First-principles data

1. monoclinic K₂Li₃I₅ in #12, neutral lithium-site vacancy (V(Li)) (6-fold site), periodic cell with 30 atoms: SOGGA (remark: doubtful: the moment doesn't fit the electron count, so bands are partly filled on this k-mesh) calculated widest gap near the Fermi level 3.760 eV, calculated gap between filled and empty levels 0.000 eV
2. zircon LuVO₄, cadmium incorporated on the lutetium sublattice (Cd(Lu)), sublattice concentration 1/8: rev-vdW-DF2 calculated widest gap near the Fermi level 2.909 eV, calculated gap between filled and empty levels 0.000 eV; vs observed: undoped LuVO4 (I41/amd): band gap = 3.87 eV (luminescence excitation spectra)
3. In2GaAlAs4 in P-4m2, P substituting for As (next to 2 Ga and 2 In), 1 in 16: r2SCAN+D4 calculated widest gap near the Fermi level 0.850 eV, calculated gap between filled and empty levels 0.850 eV
4. cubic pyrochlore Ca₂Nb₂O₇: DD-RSH-CAM calculated widest gap near the Fermi level 3.762 eV, calculated gap between filled and empty levels 3.762 eV; vs observed: Ca2Nb2O7 (phase not stated): band gap = 4.3 eV (powder)
5. orthorhombic Cs₂LiSb in #63, germanium incorporated on the antimony sublattice (Ge(Sb)), sublattice concentration 1/8: r2SCAN calculated widest gap near the Fermi level 0.524 eV, calculated gap between filled and empty levels 0.524 eV
6. monoclinic InSeS in #14: HISS calculated widest gap near the Fermi level 2.514 eV, calculated gap between filled and empty levels 2.514 eV
7. orthorhombic KHS in #26, phosphorus incorporated on the sulfur sublattice (P(S)) (site 2 of 2), sublattice concentration 1/8: optB88-vdW calculated widest gap near the Fermi level 1.558 eV, calculated gap between filled and empty levels 0.324 eV
8. chalcopyrite CuInTe₂, silver incorporated on the copper sublattice (Ag(Cu)), sublattice concentration 1/8: r2SCAN calculated widest gap near the Fermi level 0.427 eV, calculated gap between filled and empty levels 0.427 eV; vs observed: undoped CuInTe2 (I-42d): band gap = 0.95 eV
9. rhombohedral Te₄O₉ in #148, tungsten incorporated on the tellurium sublattice (W(Te)) (6-fold site), sublattice concentration 1/8: HSE06 calculated widest gap near the Fermi level 3.477 eV, calculated gap between filled and empty levels 3.477 eV
10. wolframite-type MgWO₄ in #13, strontium incorporated on the magnesium sublattice (Sr(Mg)), sublattice concentration 1/4: HSE06 calculated widest gap near the Fermi level 4.971 eV, calculated gap between filled and empty levels 4.971 eV; vs observed: undoped MgWO4 (wolframite, P2/c): band gap = 4.06 eV (direct, optical absorption)
11. ZnTa2O6 in P42/mnm, Re substituting for Ta, 1 in 8: HSE06 (remark: doubtful) calculated widest gap near the Fermi level 1.341 eV; vs observed: undoped ZnTa2O6 (Pbcn): band gap = 4.36 eV
12. rhombohedral CsSrBr₃ in #148: HSE06 calculated widest gap near the Fermi level 5.662 eV, calculated gap between filled and empty levels 5.662 eV
13. orthorhombic Li₂MnBr₄ in #65: r2SCAN+rVV10 calculated widest gap near the Fermi level 2.784 eV, calculated gap between filled and empty levels 2.784 eV
14. rutile GeO₂, palladium incorporated on the germanium sublattice (Pd(Ge)), sublattice concentration 1/16: B3PW91 calculated widest gap near the Fermi level 3.682 eV, calculated gap between filled and empty levels 3.682 eV; vs observed: undoped GeO2 (rutile, P42/mnm): band gap = 4.68 eV (10 K, optical absorption)
15. orthorhombic Sn₂STe in #26, selenium incorporated on the tellurium sublattice (Se(Te)), sublattice concentration 1/8: HISS+SOC calculated widest gap near the Fermi level 0.775 eV, calculated gap between filled and empty levels 0.775 eV
16. orthorhombic PNF₂ in #36: CAM-B3LYP calculated widest gap near the Fermi level 10.45 eV, calculated gap between filled and empty levels 10.45 eV
17. orthorhombic Cd₆STe₅ in #21, neutral cadmium-site vacancy (V(Cd)) (next to 4 Te), periodic cell with 24 atoms: SCAN (remark: doubtful: the moment doesn't fit the electron count, so bands are partly filled on this k-mesh) calculated widest gap near the Fermi level 0.836 eV, calculated gap between filled and empty levels 0.000 eV
18. tetragonal LiZn₂GaSe₄ in #121, neutral selenium-site vacancy (V(Se)), periodic cell with 40 atoms: HSE06 calculated widest gap near the Fermi level 2.792 eV, calculated gap between filled and empty levels 2.792 eV
19. layered LiRhO₂ in #166, cadmium incorporated on the lithium sublattice (Cd(Li)), sublattice concentration 1/13: r2SCAN (remark: doubtful: the moment doesn't fit the electron count, so bands are partly filled on this k-mesh) calculated widest gap near the Fermi level 1.433 eV, calculated gap between filled and empty levels 0.000 eV
20. orthorhombic LaLu₂TaO₇ in #63, niobium incorporated on the tantalum sublattice (Nb(Ta)), sublattice concentration 1/4: PBEsol calculated widest gap near the Fermi level 3.128 eV, calculated gap between filled and empty levels 3.128 eV
21. rhombohedral Ca₃Co₂O₆ in #167: HSE06 (remark: doubtful) calculated widest gap near the Fermi level 2.199 eV; vs observed: Ca3Co2O6 (R-3c): band gap = 1.55 eV (film, 100 nm, optical absorption)
22. monoclinic CsAuCdSe₂ in #12: r2SCAN+D4 calculated widest gap near the Fermi level 2.284 eV, calculated gap between filled and empty levels 2.284 eV
23. orthorhombic MgMn₂O₄ in #70: HSE06 calculated widest gap near the Fermi level 3.327 eV, calculated gap between filled and empty levels 3.327 eV, largest spin moment on one atom 3.478 μB
24. orthorhombic ScIn₂AlN₄ in #38: GW (G₀W₀@r2SCAN) calculated widest gap near the Fermi level 2.163 eV, calculated gap between filled and empty levels 2.163 eV